Computed values

Task: estimate the DFT (PBEsol) result for Sn2AlNbO6 [Pmm2] (remark: doubtful: it relaxed to a cell whose proportions differ from the given one's by over 8%).
Answer: ΔE_f -2.16 eV/atom

Q: What does HISS+SOC give for monoclinic CaLaZnTaO6 [Cm]?
A: The v_t (polycrystal) is 3.016 km/s and the Debye temperature derived from elastic moduli is 435.5 K.

Task: estimate the HSE06 hybrid DFT result for orthorhombic Sc2Ni2Ge [Immm] (+1% (010) biaxial strain) (remark: without LO-TO splitting).
Answer: highest-frequency Γ mode without LO–TO splitting 271 cm^-1

Task: estimate the SevenNet-l3i5 (machine-learned potential) result for tetragonal HfSiO4 (hafnium silicate) [I41/amd] (-1% (110) biaxial strain).
Answer: atomic volume 10.9 Å³/atom
Experimentally, unstrained HfSiO4 (I41/amd) has a volume of 10.73 Å³/atom (diffraction).

Task: estimate the r2SCAN meta-GGA result for PtIr2Cu [P4/mmm].
Answer: resistivity ρ at 300 K 8.8 μΩ-cm

Q: What does optPBE-vdW give for HfZr2Rh6Ga3 [Immm]?
A: The electronic density of states near the Fermi level (within about 0.4 eV) is 0.331 states/eV per atom.

Q: What does DFT (PBEsol) give for triclinic ordered Sn0.25Ge0.75S2 [P1]?
A: The ε(0) is 12.7.

Q: What does PET-MAD-S 1.6 (machine-learned potential) give for orthorhombic InAl2NP2 [Imm2]?
A: The atomic volume is 18.3 Å³/atom.

Q: What does r2SCAN meta-GGA give for monoclinic Ba2CN2Cl2 [C2/m]?
A: The min. optical phonon freq. at Γ (imag. as negative) is 66.90 cm^-1, the mean κ_lat (T = 300 K) is 3.125 W/m·K and the directionally averaged lattice thermal conductivity at 300 K without isotope scattering is 3.144 W/m·K.

Q: What does r2SCAN meta-GGA give for trigonal InAlWO6 [P-31c] (+3% (0001) biaxial strain)?
A: The ε(0) is 26.7.

Q: What does HSE06+D3(BJ) give for monoclinic ordered GaAlTe2.5Se0.5 [Cm]?
A: The ΔE_f is -0.48 eV/atom.

Q: What does DFT (PBEsol) give for monoclinic ordered Ga0.75Al0.25Sb [Pm]?
A: The atomic volume is 28.7 Å³/atom.

Q: What does r2SCAN meta-GGA give for orthorhombic ordered Sc0.25In0.5Al0.25N [Cmmm] (P = 1.5 GPa)?
A: The atomic volume is 11.3 Å³/atom.

Q: What does DFT (PBEsol) give for SrS3 [Pc]?
A: The ΔE_f is -1.09 eV/atom.

Task: estimate the PBEsol+DMFT result for half-Heusler ScPdSb.
Answer: theoretical electronic band gap 0.22 eV
In the lab, ScPdSb (F-43m) shows a band gap of 0.23 eV.

Q: What does DFT-LDA give for orthorhombic Ca2ScSe3 [Immm]?
A: The ΔE_f is -1.96 eV/atom.

Task: estimate the HSE06 hybrid DFT result for tetragonal TaRh [P4/mmm].
Answer: electronic density of states near the Fermi level (within about 0.2 eV) 0.641 states/eV per atom and avg. Fermi velocity v_F 7.131 10⁵ m/s

Q: What does r2SCAN meta-GGA give for orthorhombic Sr2CdBi2 [Cmc21]?
A: The ρ is 6.555 g/cm³, the average nearest-neighbor distance is 3.137 Å, the length of lattice vector a is 4.879 Å, the lattice constant b is 18.26 Å, the lattice constant c is 8.024 Å and the ⟨d⟩ from the Cd site to its 4 NNs is 3.021 Å.

Task: estimate the optPBE-vdW result for AlSiTe [C2/m].
Answer: atomic volume 28.2 Å³/atom

Task: estimate the HSE06 hybrid DFT result for Ga4PAsSb2 [Pmm2] (+0.75% uniaxial strain along [010]).
Answer: min. optical phonon freq. at Γ (imag. as negative) 60.52 cm^-1

Q: What does r2SCAN meta-GGA give for orthorhombic Tl3NbO4 [Imm2] (P = 6 GPa)?
A: The length of lattice vector a is 5.939 Å, the lattice constant b is 8.043 Å, the lattice constant c is 6.129 Å, the ρ is 8.736 g/cm³, the average nearest-neighbor distance is 2.047 Å and the smallest first-neighbour distance of thallium is 2.387 Å.

Q: What does MACE-MPA-0 (machine-learned potential) give for tetragonal Sc3Pd2Ni [P4/mmm] ([110] axis strained by -3%, remaining dimensions unchanged)?
A: The strain energy is 8.030 meV per atom and the σ (uniaxial, tension positive) is -5.056 GPa.

Q: What does SOGGA give for YTaO4 [Cmc21]?
A: The average electron effective mass is 1.71 mₑ.

Q: What does HSE06 hybrid DFT give for tetragonal BaMnP [P4/nmm] (remark: doubtful: it relaxed to a cell whose proportions differ from the given one's by over 8%)?
A: The compression modulus is 27 GPa.

Task: estimate the r2SCAN meta-GGA result for tetragonal Ti2MoAl [P4/mmm].
Answer: C13 96.92 GPa, C33 217.4 GPa, C44 54.78 GPa, Poisson's ratio (Voigt–Reuss–Hill average) 0.311, longitudinal wave velocity of the polycrystalline aggregate 6.354 km/s and v_t (polycrystal) 3.329 km/s

Q: What does WC give for triclinic LaY5Mo2O12 [P1]?
A: The total magnetic moment per atom is 0.30 μB/atom.

Task: estimate the MACE-MPA-0 (machine-learned potential) result for Au3Cu5 [Cmmm] (+1.2% biaxial strain in the (001) plane) (remark: without LO-TO splitting).
Answer: highest-frequency Γ mode without LO–TO splitting 190 cm^-1

Task: estimate the rVV10 result for monoclinic SnPt2Se6 [C2/m] (remark: without LO-TO splitting).
Answer: highest-frequency Γ mode without LO–TO splitting 216 cm^-1

Q: What does DFT-LDA give for alpha-vanadium pentoxide [Pmmn] (+3% (100) biaxial strain) (remark: doubtful: it relaxed to a cell whose proportions differ from the given one's by over 8%)?
A: The strain energy is 10.35 meV per atom and the average in-plane stress (tensile positive) is 4.358 GPa.

Q: What does HSE06 hybrid DFT give for rhombohedral TiTa3V2N6 [R32] (constrained to the TiTa3Nb2N6 lattice)?
A: The electronic density of states near the Fermi level (within about 0.4 eV) is 0.270 states/eV per atom.

Task: estimate the HSE06 hybrid DFT result for tetragonal ordered K3Au2Br0.5Cl0.5 [I4/mmm] (remark: without LO-TO splitting).
Answer: highest-frequency Γ mode without LO–TO splitting 143 cm^-1

Task: estimate the PBEsol+SOC result for cubic CrIr3 [Pm-3m].
Answer: electronic density of states near the Fermi level (within about 0.2 eV) 0.763 states/eV per atom, maximum local spin moment 1.662 μB and largest absolute orbital contribution to an atom's magnetic moment 0.051 μB